With PBE, we obtain for Be substituting for Ga in zinc-blende GaAs in F-43m (1 in 16) a length of lattice vector a of 5.727 Å, a ⟨d⟩ from the doped site to its 4 NNs of 2.298 Å and a change in cell volume per atom of -2.076 %.
Calculations on β-Sb2O3 with PBEsol yield a length of lattice vector a of 4.930 Å, a b-axis length of 12.35 Å, a c of 5.408 Å, a crystallographic density D_x of 5.883 g/cm3, an average nearest-neighbor distance of 2.021 Å and a minimum atomic pair distance r_min of 2.011 Å. Experiment gives Sb2O3 (Pccn) a = 4.891, b = 12.43, c = 5.406 Å (beta, orthorhombic valentinite, 20 K, powder neutron diffraction, on the paper's own axes) and a density of 5.7 g/cm³ (orthorhombic, approximate).
With PBE+D3, we obtain for rhombohedral ordered AlP0.5As0.5(11-20) in R3m, No. 160 (thickness t = 17.7 Å) an IP of 5.40 eV.
Calculations on a 2D form of hexagonal TaSe2 in P6_3/mmc, No. 194 (3 monolayers) with r2SCAN+D3(BJ)-ATM+SOC yield an electron work function of 5.51 eV. In experiments on TaSe2 (P63/mmc), the work function is 5.5 eV (film, 4 layers, in-situ ultraviolet photoemission).
With SevenNet-0 (machine-learned potential), we obtain for neutral interstitial O (O(i)) in monoclinic ordered Ge0.5Si2.5N4 in Pm, No. 6 (28-atom cell, chemical potentials of the pure elements) a defect formation enthalpy ΔH_f of 1.92 eV.
With WC, we obtain for the (111) surface of L12 Ni3Fe in Pm-3m (6.1 Å film) an average DOS within approximately ±0.2 eV of the Fermi level of 0.942 states/eV per atom, a spin polarization ratio near the Fermi energy of -66.97 % and a maximum local spin moment of 2.979 μB.
With PBEsol, we obtain for orthorhombic WTaO4(100) in Cmmm, No. 65 (thickness t = 3.5 Å) an average nearest-neighbor distance of 1.953 Å, a height difference between the highest and lowest nuclei in the film of 2.676 Å and a minimum atomic pair distance r_min of 1.921 Å.
With PBE+D3, we obtain for tetragonal CSi3 in P-4m2, No. 115 an average DOS within approximately ±0.4 eV of the Fermi level of 0.117 states/eV per atom.